1. SrCuO2 (Cmcm): hybrid DFT (HSE06) calculated VBM–CBM gap 3.31 eV; vs experiment: optical gap = 1.42 eV (roughly, for light polarised along the Cu–O chains, at 300 K, by optical absorption and photoreflectance, on a single crystal)
2. MnSn3Br8 (R-3m): r²SCAN+U+rVV10 magnetic moment 0.00 μ_B/atom
3. La6Ag5Al (Cmmm): DFT (r2SCAN) Al 3p orbital occupancy per atom 2.2, Al 3p-band center vs. EF (occupied states) -1.38 eV
4. Ce2Pt4Si2P (Cm): DFT (r2SCAN) PDOS(EF) of cerium 5d orbitals per eV per atom of Ce 0.37, PDOS(EF) of cerium 4f orbitals per eV per atom of Ce 0.96, PDOS(EF) of platinum 5d orbitals per eV per atom of Pt 0.25, PDOS(EF) of silicon 3p orbitals per eV per atom of Si 0.27, PDOS(EF) of phosphorus 3p orbitals per eV per atom of P 0.12
5. Ti4Co5In (P4/mmm): DFT (r2SCAN) PDOS(EF) of titanium 3d orbitals per eV per atom of Ti 0.57, PDOS(EF) of cobalt 3d orbitals per eV per atom of Co 0.22, PDOS(EF) of indium 5s orbitals per eV per atom of In 0.028, PDOS(EF) of indium 5p orbitals per eV per atom of In 0.22
6. Zr2TaTe6 (C2/m): r²SCAN+rVV10 elastic constant C44 24.7 GPa, elastic constant C55 18.6 GPa, elastic constant C66 22.9 GPa, elastic constant C15 2.1 GPa, elastic constant C25 6.0 GPa, elastic constant C35 13.0 GPa
7. LaScSn6 (P4/mmm): DFT (r2SCAN) elastic shear modulus 17.8 GPa, elastic modulus (E) 48.8 GPa, ν 0.37, calculated density 7.16 g/cm3, bulk modulus B 61.2 GPa, A^U 1.6
8. YAu9Zn3 (C2/m): DFT (r2SCAN) free-carrier plasma energy without interband screening 5.34 eV, minimum unscreened plasma energy over polarizations 5.05 eV, localized surface plasmon resonance quality factor −ε1/ε2 at 633 nm 1.2, solar absorptance of an opaque sample 27 %, luminous transmittance of a 10 nm thick film 32 %, width of the hyperbolic frequency range 0.00 eV